Simulation summary

La2Pd3P4 (P-4m2); r²SCAN; volume per atom: 19.0 Å³/atom
YPtSb (F-43m); revTPSS; volume per atom: 23.6 Å³/atom [measured: volume 23.05 Å³/atom (diffraction)]
MgTeO4 (P2_1/c); r²SCAN; volume per atom: 11.2 Å³/atom
Nb3AlC2 (P6_3/mmc); GGA-PBEsol; volume per atom: 13.2 Å³/atom
ScFeCo2 (R-3m); revTPSS; volume per atom: 13.1 Å³/atom
Ba3ZrNb2O9 (P63/mmc); r²SCAN; volume per atom: 14.6 Å³/atom
Zr3RuO (Cmcm); r²SCAN; volume per atom: 16.8 Å³/atom
perovskite YCrO3; r2SCAN+U; volume per atom: 10.9 Å³/atom
wurtzite CdTe (P6_3mc); r2SCAN+rVV10; volume per atom: 34.7 Å³/atom [measured: CdTe (F-43m): volume 34.01 Å³/atom (diffraction)]
Ca2RuH6 (Fm-3m); r²SCAN; volume per atom: 10.3 Å³/atom
Cu5S4 (I-42m); r²SCAN; volume per atom: 16.4 Å³/atom
Ni5Sb2 (C2/m); r²SCAN; volume per atom: 13.3 Å³/atom [measured: Ni5Sb2 (C2): volume 13.62 Å³/atom (diffraction)]